Computed values

According to HSE06, PbCuScS3 [P21/m] has a calculated band gap E$_{g}$ of 1.94 eV.
According to HSE06, TlReO4 [I41/a] has a calculated band gap E$_{g}$ of 4.06 eV.
According to HSE06, LiSrIrH6 [F-43m] has a calculated band gap E$_{g}$ of 4.77 eV.
According to HSE06, AlLa$_{2}$NO$_{3}$ [No. 107] has a calculated band gap E$_{g}$ of 2.20 eV.
At the HSE06 level, ordered NaNbTe₀.₅S₁.₅ [P3m1] shows a calculated band gap E$_{g}$ of 0.86 eV.
According to HSE06, BrSSc [No. 131] has a calculated band gap E$_{g}$ of 2.41 eV.
According to HSE06, the lithium aluminum hydride LiAlH$_{4}$ [No. 88] has a calculated band gap E$_{g}$ of 5.08 eV.
At the DD-RSH-CAM with spin-orbit coupling level, wurtzite CdTe shows a calculated band gap E$_{g}$ of 1.73 eV. Experiment gives CdTe (P63mc) a band gap of 1.47 eV (film, UV-Vis absorption).
According to HSE06, As2Te2Se [R-3m] has a calculated band gap E$_{g}$ of 0.83 eV. In the lab, As2Te2Se (amorphous) shows an optical gap of 1.2 eV (absorption gap extrapolated to 0 K).
According to r²SCAN, the Pd-Be-Cd compound PdBe$_{4}$Cd [No. 216] has a calculated band gap E$_{g}$ of 0.00 eV.
At the GW (G₀W₀@r2SCAN) level, the mercury tin fluoride HgSnF$_{6}$ [No. 148] (start: r²SCAN) shows a calculated band gap E$_{g}$ of 6.20 eV.
At the HSE06 level, the potassium yttrium copper sulfide KY$_{2}$CuS$_{4}$ [No. 63] shows a calculated band gap E$_{g}$ of 2.01 eV.
According to HSE06, the potassium copper zinc telluride KCuZnTe$_{2}$ [No. 119] has a calculated band gap E$_{g}$ of 1.96 eV.
According to DD-r2SCANH with spin-orbit coupling, the cesium gold antimonide Cs$_{3}$Au$_{3}$Sb$_{2}$ [No. 166] has a calculated band gap E$_{g}$ of 1.91 eV.
At the r2SCANh level, the sodium calcium niobium nitride NaCa$_{3}$NbN$_{4}$ [No. 2] shows a calculated band gap E$_{g}$ of 2.63 eV.
According to HSE06, AlF$_{6}$HSr [No. 5] has a calculated band gap E$_{g}$ of 9.26 eV.